Simulation summary

DFT (PBEsol) gives a two-dimensional crystal of VNbSe4 an electronic DOS in a window of about ±0.2 eV centered on the Fermi energy of 0.712 states/eV per atom, a spin polarisation near the Fermi level of -1.30 % and a maximum local spin moment of 0.713 μB. PET-OMat-S (machine-learned potential) gives LiTaN2 [R-3m] an elastic tensor component C11 of 354.9 GPa, an elastic tensor component C12 of 83.87 GPa, an elastic tensor component C13 of 50.19 GPa, an elastic tensor component C33 of 286.6 GPa and an elastic tensor component C44 of -29.04 GPa. DFT (PBE) predicts that Si3GeN4SeO [P1] (remark: doubtful) has a hole effective mass (harmonic mean over directions) of 1.967 m₀. MS2 gives B2 NiAl [Pm-3m] (-1% biaxial strain in the (110) plane) an electronic DOS in a window of about ±0.2 eV centered on the Fermi energy of 0.404 states/eV per atom, an average Fermi velocity of 7.119 10⁵ m/s, an E_strained − E_unstrained of 2.404 meV/atom and a mean in-plane normal stress in the tension-positive convention of -3.687 GPa. MACE-MPA-0 (machine-learned potential) gives InGa2AlS6 [R3] a K0 of 79 GPa. PET-OMat-S+D3(BJ) (machine-learned potential) predicts that ordered Hf0.25Zr0.75O2 [Amm2] (-1.5% biaxial strain in the (001) plane) has a cell volume per atom of 11.0 Å³ per atom. DFT (PBEsol) gives Ga6P2AsSb3 [P3m1] (remark: doubtful) an arithmetic mean of the Voigt and Reuss shear moduli of 37.22 GPa, a Hill-averaged Young's modulus of 92.99 GPa, an elastic tensor component C11 of 116.4 GPa, an elastic tensor component C12 of 36.21 GPa, an elastic tensor component C13 of 30.32 GPa and an elastic tensor component C33 of 129.4 GPa. LAK predicts that a two-dimensional crystal of MoSeTe (+1.5% biaxial strain in its plane) has a calculated direct band gap of 1.166 eV. HSE06@PBE predicts that InGa2Al3N6 [P3m1] (-2% uniaxial strain along [0001]) has a calculated direct band gap of 2.499 eV. DFT (PBE) gives Co2PtNiSi4 [Pm] (+1% biaxial strain in the (010) plane) an electronic DOS in a window of about ±0.2 eV centered on the Fermi energy of 0.320 states/eV per atom. MACE-MPA-0+D3(BJ) (machine-learned potential) gives K2SeBr6 [Fm-3m] a cell volume per atom of 32.2 Å³ per atom. As measured, it has a volume of 30.91 Å³/atom (diffraction). HSE06@PBE gives cubic perovskite RbPbI3 a calculated Eg of 1.55 eV.